Simulation summary

* NbWS2Se2 in Pm: PBE+D3(BJ) DOS near EF (about ±0.4 eV) 0.443 states/eV per atom
* platinum(IV) selenide, 2D sheet: r2SCAN EA 4.40 eV
* Ta2MoWCN in P2/m, (2,2) superlattice: PET-MAD-S 1.6 (machine-learned potential) enthalpy of formation -0.51 eV per atom
* SnZnSe2, 2D sheet, bilayer, 0° twist, Se atop Se: PBE+D3(BJ) (remark: doubtful) EA 5.57 eV
* WSeTe, 2D sheet, 180°-twisted bilayer, Te-on-Se stacking: PBE+D3(BJ) (remark: doubtful) VBM depth below vacuum 5.26 eV
* MoSTe, 2D sheet, parallel-stacked bilayer, S on top of Mo: HSE06 computed Eg 0.41 eV
* InS, sheet, two layers, parallel, S over S: PBEsol+D3 VBM depth below vacuum 6.33 eV
* Fe4MnPtPd2 in Pmmm, (1,1) superlattice: revPBE DOS near EF (about ±0.4 eV) 1.049 states/eV per atom, degree of spin polarisation around EF -30.54 %, largest local magnetic moment (spin contribution) 2.944 Bohr magnetons
* hcp Pt in P63/mmc: PBEsol average volume per atom 15.1 Å³/atom [experiment: Pt (Fm-3m): volume = 15.08 Å³/atom (diffraction)]
* Ta2W2CN in P2/m: r2SCAN average volume per atom 13.0 Å³/atom
* WSTe, 2D sheet, parallel-stacked bilayer, S on top of Te: PBE+D3(BJ) (remark: doubtful) VBM depth below vacuum 3.14 eV
* Zn2C2Co3Ni3 in R-3m, (1,1) superlattice: PBE DOS near EF (about ±0.4 eV) 0.777 states/eV per atom
* Ge4S3Se4Te in P3m1: r²SCAN+D3(BJ) density ρ 5.166 g/cc, average nearest-neighbour interatomic distance 2.517 Å, lattice parameter a 3.531 Å, c-axis lattice parameter 24.71 Å, average nearest-neighbor distance around Ge (CN = 6) 2.544 Å
* FeCoPt2Pd2Ni2 in Pmmm, (1,1) superlattice: PBE DOS near EF (about ±0.4 eV) 1.169 states/eV per atom, degree of spin polarisation around EF -59.49 %, largest local magnetic moment (spin contribution) 3.197 Bohr magnetons
* ScGe2SbS5, 2D sheet, 2L, θ = 180°, S atop S: r²SCAN+rVV10 (remark: doubtful) E_vac − EF 6.52 eV
* CrNi3 in Pmmn: MACE-MPA-0 (machine-learned potential) (remark: not the ground state) Debye characteristic temperature from elastic data 511.6 K